Simulation summary

Calculations on wurtzite BeSe (P63mc) (-1.5% biaxial strain in the (11-20) plane) with HSE06 yield a calculated band gap of 3.98 eV. Measurements on unstrained BeSe (F-43m) find a band gap of 4.2 eV. Calculations on monoclinic GaAlB₂P₄ (Pm, monoclinic) ((100) biaxial strain, ε = -0.8%) with HSE06 yield a first-shell P bond distance (max.) of 2.344 Å and an ε⊥ (normal to the (100) plane) of 0.347 %. With HSE06, we obtain for TaNiSi (F-43m) (-1% biaxial strain in the (001) plane) a calculated band gap of 0.00 eV. With HSE06, we obtain for PdNi2Ga (P4/mmm) (+1.6% biaxial strain in the (110) plane) (remark: doubtful: it relaxed to a cell whose proportions differ from the given one's by over 8%) a minimum optical phonon frequency ω_min at the Γ point (imaginary modes negative) of 101.0 1/cm. Calculations on monoclinic Mo₃Ir (P2/m, monoclinic) with r2SCAN+SOC yield a calculated band gap of 0.00 eV. In the lab, Mo3Ir (Pm-3n) shows a band gap of 0 eV (a metal, no gap). Calculations on cubic Zn₃NF₃ (Pm3̄m, cubic) with PET-MAD-S 1.6 (machine-learned potential) yield a cell volume per atom of 10.9 Å³/atom. Calculations on tetragonal TaSb₂ (I4/mmm, tetragonal) with r²SCAN yield an electronic density of states near the Fermi level (within about 0.2 eV) of 0.494 states/eV per atom, an isotropically averaged Drude plasma energy of 6.683 eV, an in-plane Drude plasma frequency of 6.831 eV, a bare c-axis plasma frequency ωp,c of 6.376 eV, a direction-averaged ρλ of 10.18 10⁻¹⁶ Ω m² and a basal-plane resistivity scaling figure of merit (ρ0λ) of 9.636 10⁻¹⁶ Ω m². With rSCAN, we obtain for Hf3Pt2 (P-3m1) a calculated band gap of 0.00 eV. Calculations on trigonal Ge₅Si₂C (P3m1, trigonal) with mBEEF yield an electronic density of states near the Fermi level (within about 0.2 eV) of 0.056 states/eV per atom. Calculations on orthorhombic ordered HgSe₀.₅Te₀.₅ (Pmn2₁, orthorhombic) (fixed Cd₂SeTe cell) with r²SCAN yield an avg. NN distance rNN of 2.703 Å and a mean distance between the mercury site and the 4 closest atoms of 2.750 Å. Calculations on orthorhombic TeO₃ (Pnna, orthorhombic) with GGA-PBEsol yield a cell volume per atom of 13.2 Å³/atom. As measured, TeO3 (R-3c) has a volume of 11.35 Å³/atom (diffraction). With PET-OMAD-S (machine-learned potential), we obtain for rhombohedral RbLaSeTe (R3m, rhombohedral) (remark: without LO-TO splitting) a highest Γ-point phonon frequency of 139 1/cm. Calculations on Cs2NaAlBr3F3 (Fmm2) with LDA (remark: doubtful: the cell and its end members may not have kept one structure) yield a mixing energy relative to Cs₂NaAlF₆ and Cs₂NaAlBr₆ in the Fm3̄m structure of 69.27 meV/atom. With GGA-PBEsol, we obtain for LiInTe2 (P-3m1) (-0.75% uniaxial strain along [11-20]) a cell volume per atom of 26.1 Å³/atom. With GGA-PBEsol, we obtain for CsGeSeS2 (P1) an incompressibility of 11 GPa. With revTPSS, we obtain for orthorhombic Ag₂ZnGa (Cmmm, orthorhombic) an electronic density of states near the Fermi level (within about 0.2 eV) of 0.271 states/eV per atom and an average Fermi velocity of 10.25 10⁵ m/s.